Calculated properties

At the B3LYP level, NbFeSb half-Heusler (applied [001]–[110] shear of +2.25%) shows a theoretical smallest direct gap of 2.432 eV. At the r²SCAN level, zirconium vanadium silicide (ZrVSi<sub>2</sub>) (Immm, #71) shows a density of states within about 0.2 eV of the Fermi level of 0.488 states/eV per atom and a mean Fermi velocity of 5.260 10⁵ m/s. At the SevenNet-0 (machine-learned potential) level, iridium silicide (IrSi) (P2<sub>1</sub>3, #198) shows a volume of 13.7 Å³ per atom. Experiment gives IrSi (Pnma) a volume of 13.99 Å³/atom (diffraction). According to PET-OMAD-S (machine-learned potential), ordered Hf<sub>0.2</sub>Zr<sub>0.4</sub>Ti<sub>0.4</sub>N (R-3m, #166) (-1% uniaxial strain parallel to [0001]) has a volume of 10.7 Å³ per atom.